Computed values

Formula  Space group  Case  Theory  Remark  Highest phonon wavenumber at q = 0 (without LO–TO splitting) [cm-1]  experiment
δ-TiH2  Fm-3m  at 2 GPa  PET-OMAD-S (machine-learned potential)  without LO-TO splitting  1341  -
cubic Laves phase Au<sub>2</sub>Na  -  -  PET-OMAD-S (machine-learned potential)  without LO-TO splitting  205  -
niggliite (PtSn)  -  -  PBEsol  without LO-TO splitting  190  -
KYSe<sub>2</sub>  R-3m  -  PBEsol  without LO-TO splitting  211  -
hcp ruthenium metal  -  at 4.5 GPa  PBEsol  without LO-TO splitting  275  -
Ti  P6/mmm  -1.5% biaxial strain in the (0001) plane, other dimensions held  GFN1-xTB (tight binding)  without LO-TO splitting  304  -
ordered Ta<sub>0.5</sub>Nb<sub>0.5</sub>W  F-43m  -  PBEsol  without LO-TO splitting  237  -
Ba2RuTaO6  Fm-3m  -  MACE-MPA-0 (machine-learned potential)  without LO-TO splitting  721  -
ordered Ge<sub>0.25</sub>Si<sub>0.75</sub>  P3m1  -  PET-OMAD-S (machine-learned potential)  without LO-TO splitting  487  Ge0.25Si0.75 (diamond-type random alloy, Fd-3m): highest zone-centre phonon = 502 cm⁻¹ (film, 300 K, Raman scattering)
rock salt lead(II) telluride  Fm-3m  -  PBEsol  without LO-TO splitting  44  highest zone-centre phonon = 18 cm⁻¹ (rock salt, 5 K, optical spectroscopy)
VFeBi  F-43m  -  PET-OMat-S (machine-learned potential)  without LO-TO splitting  236  -
TiAgAl2  P-6m2  -  EAM (force field)  doubtful: it relaxed to a cell whose proportions differ from the given one's by over 8%; without LO-TO splitting  268  -
CaGaSiH  P3m1  +3% biaxial strain in the (0001) plane, other dimensions held  PBEsol  without LO-TO splitting  1144  -
Tl  P63/mmc  -  PBEsol  without LO-TO splitting  90  -
Sc<sub>2</sub>In  P6<sub>3</sub>/mmc  -  PBEsol  without LO-TO splitting  232  -
cadmium(II) chloride (CdCl<sub>2</sub>)  R-3m  +1.6% uniaxial strain along [11-20]  PBE+D4  without LO-TO splitting  220  -